Q: What does AM05 give for Ti$_{6}$Na$_{2}$O$_{13}$ (space group C2/m, #12)?
A: The lattice constant a is 15.126 Å, the lattice constant b is 3.730 Å, the lattice constant c is 9.174 Å and the cell angle β is 99.08 degrees.

Q: What does HSEsol give for Pt?
A: The lattice constant a is 3.904 Å.
Measurements on Pt (Fm-3m) find a = 3.924 Å (291 K, X-ray diffraction).

Q: What does HSE06+D3 give for Sr2(VO)3(SeO3)5 (space group Pnma)?
A: The lattice constant a is 16.540 Å, the lattice constant b is 10.564 Å and the lattice constant c is 8.972 Å.
As measured, it has a = 16.921, b = 10.644, c = 9.059 Å (293 K, diffraction, on the paper's own axes).

Task: estimate the LAK result for Lu$_{7}$CsS$_{11}$ (space group Cmce, #64).
Answer: lattice constant a 15.393 Å, lattice constant b 13.479 Å and lattice constant c 18.933 Å
As measured, it has a = 15.228, b = 13.357, c = 18.777 Å (293 K, diffraction, on the paper's own axes).

Task: estimate the hybrid DFT (HSE06) result for orthorhombic IrV.
Answer: lattice constant a 5.722 Å, lattice constant b 6.732 Å and lattice constant c 2.820 Å
Experimentally, it has a = 5.791, b = 6.756, c = 2.796 Å (diffraction, on the paper's own axes).

Q: What does revTPSS give for rock-salt MgS (space group Fm$\bar{3}$m, #225)?
A: The lattice constant a is 5.214 Å.
Experimentally, it has a = 5.2 Å (cubic, 298 K).

Task: estimate the rev-vdW-DF2 result for TlAsSe2 (space group P21/c, No. 14).
Answer: lattice constant a 6.277 Å, lattice constant b 23.803 Å, lattice constant c 12.487 Å and cell angle β 108.31 degrees

Task: estimate the OFR2 result for PrPt2 (space group Fd-3m).
Answer: lattice constant a 7.737 Å
Experimentally, it has a = 7.709 Å.

Task: estimate the MS2 result for IrHo (space group Pm$\bar{3}$m, #221).
Answer: lattice constant a 3.360 Å
Measurements on IrHo (Pm-3m) find a = 3.383 Å (CsCl type).

Q: What does BLYP give for Ag2Nb(S2)(P2S6) (space group Pnma)?
A: The lattice constant a is 12.924 Å, the lattice constant b is 27.532 Å and the lattice constant c is 7.116 Å.
In experiments on it, a = 12.219, b = 26.372, c = 6.752 Å (diffraction, on the paper's own axes).

Q: What does LAK give for CdMg$_{3}$ (space group P6$_{3}$/mmc, #194)?
A: The lattice constant a is 6.303 Å and the lattice constant c is 5.100 Å.
In the lab, it shows a = 6.306, c = 5.08 Å (DO19).

Task: estimate the BLYP result for InNaSe$_{2}$ (space group R$\bar{3}$m, #166).
Answer: lattice constant a 4.129 Å and lattice constant c 21.459 Å
In the lab, InNaSe2 (R-3m) shows a = 3.972, c = 20.89 Å (diffraction).